First-principles data

## monoclinic Au1 Cs2 Cu1 S2 (C2/m)
r2SCAN+rVV10 results
atomic volume: 31.2 Å³/atom

## ThMn2Si2 (I4/mmm)
r²SCAN results
atomic volume: 17.6 Å³/atom
experiment: volume = 16.70 Å³/atom (diffraction)

## orthorhombic lead bismuth oxybromide (PbBiO2Br) (Cmcm)
HSE06+D3 results
atomic volume: 19.7 Å³/atom

## hexagonal beryllium telluride (BeTe) (P6_3mc)
r2SCAN+rVV10 results
atomic volume: 22.4 Å³/atom

## tetragonal B4 Co4 Sc1 (I4_1/acd)
r²SCAN results
atomic volume: 9.2 Å³/atom

## monoclinic Ba1 F4 Hg1 (C2/m)
r²SCAN results
atomic volume: 17.3 Å³/atom

## monoclinic Ge1 Pb1 S3 (P2_1/c)
r2SCAN+rVV10 results
atomic volume: 24.9 Å³/atom

## monoclinic O4 Sb1 Sc1 (P2/c)
r²SCAN results
atomic volume: 11.7 Å³/atom

## orthorhombic In1 Li1 O4 Si1 (Pnma)
r²SCAN results
atomic volume: 11.0 Å³/atom
experiment: volume = 11.02 Å³/atom (293 K, diffraction)

## rhombohedral Na1 S2 Sc1 (R-3m)
r²SCAN results
atomic volume: 20.1 Å³/atom

## orthorhombic Cu1 O2 Pd1 (Pmmm)
r²SCAN results
atomic volume: 11.7 Å³/atom

## sulvanite-type copper tantalum sulfide
r²SCAN results
atomic volume: 20.7 Å³/atom

## orthorhombic indium antimonate (InSbO4) (Cmmm)
r2SCAN+rVV10 results
atomic volume: 12.2 Å³/atom

## monoclinic K1 Na1 O3 Ti1 (C2/c)
r²SCAN results
atomic volume: 14.2 Å³/atom

## monoclinic Cu3 S8 Sb4 (Pm)
GGA-PBE results
atomic volume: 23.5 Å³/atom

## trigonal O3 Sb1 Tl1 (P-31m)
r2SCAN+rVV10 results
atomic volume: 22.8 Å³/atom
experiment: O3 Sb1 Tl1 (P6322): volume = 17.40 Å³/atom (diffraction)

## hexagonal Ni1 Sc2 (P-62m)
r²SCAN results
atomic volume: 18.8 Å³/atom

## rhombohedral K1 La1 Te2 (R-3m)
r2SCAN+rVV10 results
atomic volume: 38.4 Å³/atom
experiment: volume = 38.36 Å³/atom (diffraction)

## tetragonal Ag2 H4 Na1 Rb1 (I-4)
r²SCAN results
atomic volume: 15.3 Å³/atom

## ThGe (Fm-3m)
r²SCAN results
atomic volume: 28.3 Å³/atom
experiment: volume = 27.63 Å³/atom (diffraction)

## HfSi2 (Cmmm)
r²SCAN results
atomic volume: 16.4 Å³/atom
experiment: HfSi2 (Cmcm): volume = 16.23 Å³/atom (diffraction)

## orthorhombic Ag1 Ba1 Sc1 Te3 (Pnma)
r2SCAN+rVV10 results
atomic volume: 30.8 Å³/atom

## trigonal ordered In0.25Ga0.75Se (P3m1)
r2SCAN+rVV10 results
atomic volume: 25.6 Å³/atom

## tetragonal Si1 W1 (P4/nmm)
GGA-PBE results
atomic volume: 14.2 Å³/atom